{"formula": "1T-HfSe2", "sg": "P-3m1", "case": "+1.5% biaxial strain in the (0001) plane, other dimensions held", "xc": "LDA", "remark": "without LO-TO splitting", "highest-frequency Γ mode without LO–TO splitting [cm⁻¹]": 213}
{"formula": "SnGe6Pb", "sg": "P3m1", "xc": "AM05", "electronic density of states near the Fermi level (within about 0.2 eV) [states/eV per atom]": 0.126}
{"formula": "Mn3LaSi2", "sg": "P6/mmm", "case": "lattice fixed to that of LaOs3Si2", "xc": "PBEsol", "remark": "doubtful", "electronic density of states near the Fermi level (within about 0.2 eV) [states/eV per atom]": 0.937}
{"formula": "Mn5Zr5Si6", "sg": "P31m", "xc": "MACE-MPA-0 (machine-learned potential)", "isotropic shear modulus μ (Hill approximation) [GPa]": 55.70, "E_Hill [GPa]": 141.2, "second-order elastic constant C11 [GPa]": 175.8, "second-order elastic constant C12 [GPa]": 58.43, "second-order elastic constant C13 [GPa]": 70.57, "second-order elastic constant C33 [GPa]": 159.1}
{"formula": "AgRbF3", "sg": "Pm-3m", "case": "starting from the Pm-3m structure", "xc": "PBE", "compression modulus [GPa]": 56}
{"formula": "24R-silicon carbide", "sg": "R3m", "case": "under an applied pressure of 1.5 GPa", "xc": "LDA", "volume change [%]": -0.646}
{"formula": "B2 AgMg", "case": "(001)-plane biaxial strain: +1.5%", "xc": "PBE", "remark": "without LO-TO splitting", "highest-frequency Γ mode without LO–TO splitting [cm⁻¹]": 192}
{"formula": "half-Heusler FeTaSb", "case": "uniaxial strain ∥ [110]: +3%, transverse dimensions constant", "xc": "GW (G₀W₀@PBE)", "calculated smallest direct gap [eV]": 0.939}
{"formula": "α-bismuth", "case": "+1.5% (0001) biaxial strain, out-of-plane dimension fixed", "experiment": "unstrained Bi (rhombohedral, R-3m): highest zone-centre phonon = 90 cm⁻¹ (single crystal, 300 K, Raman scattering)", "xc": "PET-MAD-S 1.6 (machine-learned potential)", "remark": "without LO-TO splitting", "highest-frequency Γ mode without LO–TO splitting [cm⁻¹]": 107}
{"formula": "SnCu3Ag3Sb", "sg": "Pmm2", "case": "(001)-plane biaxial strain: -1%", "xc": "PBEsol", "electronic density of states near the Fermi level (within about 0.2 eV) [states/eV per atom]": 0.213, "strain energy [meV/atom]": 1.516, "average of the two in-plane principal stresses (tension taken as positive) [GPa]": -1.493}
{"formula": "MgZnSe2", "sg": "P3m1", "case": "-0.8% biaxial strain in the (0001) plane", "xc": "vdW-DF-cx", "strain energy [meV/atom]": 0.871, "average of the two in-plane principal stresses (tension taken as positive) [GPa]": -0.731}
{"formula": "4H-zinc sulfide", "case": "(0001)-plane biaxial strain: +1.5%", "experiment": "unstrained ZnS (4-layer polytype, P63mc): volume = 19.81 Å³/atom (diffraction)", "xc": "PET-OMat-S+D3(BJ) (machine-learned potential)", "volume [Å³ per atom]": 19.9}